Computed values

tetragonal Ag1 Au1 Pd1 Sr1 [I4̄m2] by r2SCAN => basal-plane resistivity scaling figure of merit (ρ0λ) 17.85 10⁻¹⁶ Ω m², c-axis resistivity–mean free path product 18.37 10⁻¹⁶ Ω m²
trigonal C5 Ge1 Si5 Sn1 [P3m1] by PBEsol+D3(BJ) => average DOS within approximately ±0.4 eV of the Fermi level 0.114 states/eV per atom
rhombohedral LaCuO₃, +1.2% [0001] uniaxial strain by r2SCAN => strain averaged over the two transverse directions -0.382 %
wadsleyite (Mg2SiO4) [Imma] by HSE06 (remark: without LO-TO splitting) => highest optical phonon frequency at Γ 951 cm-1 [measured: Mg2SiO4 (Fd-3m): highest zone-centre phonon = 834 cm⁻¹ (Raman)]
hexagonal As2 Ba1 Ti1 [P6₃/mmc], biaxial ε∥ = +3.6%, (0001) plane by PBEsol => volume 24.5 Å^3/atom
monoclinic Ga1 O4 Sb1 [C2/m], cell parameters taken from ScSbO₄ by HSE06 => computed min. direct gap 2.385 eV
wurtzite CdS, biaxial ε∥ = +1%, (112̄0) plane by r2SCAN => energy relative to the unstrained structure 1.065 meV atom⁻¹, direction-averaged in-plane stress σip (positive for tension) 0.807 GPa
tetragonal Ga1 O4 P1 [I4̄], +1.5% [110] uniaxial strain by HSE06 => computed band-gap energy 6.85 eV [measured: unstrained Ga1 O4 P1 (P3121): band gap = 7.1 eV]
cubic Li1 Os1 Pb1 Ta1 [F4̄3m] by PBEsol on HSE06 bands with spin–orbit coupling => one-third of the trace of the electron mobility tensor at 300 K 135.2 cm²/(V s), Tr(μh)/3 at T = 300 K 130.1 cm²/(V s)
tetragonal Br5 Ga1 Li4 [I4/m] by PBEsol => E_form -1.42 eV/atom
rhombohedral Cs1 Ir1 Te2 [R3̄m], +0.75% [0001] uniaxial strain by PBEsol => computed band-gap energy 0.81 eV
cubic K1 Li1 O6 Ta2 [Fm3̄m] by HSE06 => computed band-gap energy 3.69 eV
orthorhombic As2 Ga3 P1 [Cmc2₁] by PBEsol => volume 21.7 Å^3/atom
Ba2ZrTiN4 [P4mm], +1.2% biaxial strain in the (001) plane by HSE06 => computed min. direct gap 1.952 eV, energy relative to the unstrained structure 3.289 meV atom⁻¹, direction-averaged in-plane stress σip (positive for tension) 2.585 GPa
tetragonal Ca3 Cu2 Ga1 [P4/mmm] by PBEsol => average DOS within approximately ±0.2 eV of the Fermi level 0.651 states/eV per atom, Hill-averaged shear modulus GH 24.52 GPa, isotropic Young's modulus in the Voigt–Reuss–Hill (VRH) scheme 61.72 GPa, elastic constant C11 66.00 GPa, elastic constant C12 28.75 GPa, elastic constant C13 31.59 GPa
monoclinic Al7 Ti1 [P2/m] by LDA => computed band-gap energy 0.00 eV
tetragonal Nb1 Pt4 V3 [I4/mmm] by r²SCAN+rVV10 => E_form -0.62 eV/atom
tetragonal C2 N2 Nb1 Ti3 [P4mm] by r2SCAN (remark: doubtful) => phonon-induced electrical resistivity parallel to the basal plane at 300 K 23.42 micro-ohm cm, c-axis ρe-ph at 300 K 46.87 micro-ohm cm, EPC constant λ 0.814
orthorhombic Pt1 Ta1 [Cmcm] by r2SCAN => min. optical phonon freq. at Γ (imag. as negative) 83.74 cm-1
orthorhombic In1 S1 Tl1 [Cmcm], biaxial ε∥ = -1.6%, (001) plane by HSE06 => average DOS within approximately ±0.2 eV of the Fermi level 0.128 states/eV per atom, energy relative to the unstrained structure 3.393 meV atom⁻¹, direction-averaged in-plane stress σip (positive for tension) -1.186 GPa
MgZnAl [P-62m] by WC => volume 17.6 Å^3/atom
orthorhombic In5 Zn1 [Cmmm] by HSE06 => computed band-gap energy 0.00 eV
WMo5Al2 [P-4m2] by PBEsol => incompressibility 244 GPa
tetragonal Al4 N1 Sb3 [I4̄2m], +1.5% [110] uniaxial strain by r²SCAN+SOC => energy relative to the unstrained structure 1.698 meV atom⁻¹, uniaxial stress (tension positive) 1.564 GPa
CdHgZn2Te4 [P-42m] by SOGGA => min. optical phonon freq. at Γ (imag. as negative) 23.36 cm-1
monoclinic Co1 Fe1 Si3 Sn1 [C2] by r2SCAN => volume 13.5 Å^3/atom
tetragonal Co4 Ni1 Pd1 Y6 [I4/mmm], -2.4% [100] uniaxial strain by r2SCAN => average DOS within approximately ±0.4 eV of the Fermi level 0.450 states/eV per atom, degree of spin polarisation around EF 21.20 %, largest local spin magnetic moment μ_spin 1.354 μ_B, energy relative to the unstrained structure 4.350 meV atom⁻¹, uniaxial stress (tension positive) -2.946 GPa
MgTa2O6 [C2/m] by PBEsol (remark: without LO-TO splitting) => highest optical phonon frequency at Γ 854 cm-1
tetragonal Ag2 Ba1 Se2 [I4/mmm] by HSE06 => density ρ 6.746 g/cm^3, mean nearest-neighbour (NN) spacing 2.910 angstrom, cell parameter a 4.218 angstrom, unit-cell parameter c 14.14 angstrom, average distance from the Ag site to its 4 nearest neighbors 2.775 angstrom
hexagonal Al3 Ga2 Pt1 Sc3 [P6̄2m] by PBEsol => elastic constant C33 201.0 GPa, elastic constant C44 97.77 GPa, isotropic Poisson ratio (VRH) 0.210, aggregate compressional wave velocity VP 6.062 km s⁻¹, S-wave velocity of the polycrystalline material 3.673 km s⁻¹, Debye temperature from elastic constants 466.8 K
rhombohedral Cd1 Ge1 O3 [R3̄c] by r2SCAN => density ρ 7.458 g/cm^3, mean nearest-neighbour (NN) spacing 1.972 angstrom, cell parameter a 5.274 angstrom, unit-cell parameter c 12.93 angstrom, average distance from the Cd site to its 3 nearest neighbors 2.205 angstrom [measured: Cd1 Ge1 O3 (diopside type, C2/c): density = 5.7 g/cm³ (direct density measurement)]
orthorhombic Bi1 Cd1 P1 Si1 [I2₁2₁2₁] by PET-OMat-S (machine-learned potential) => E_form 0.10 eV/atom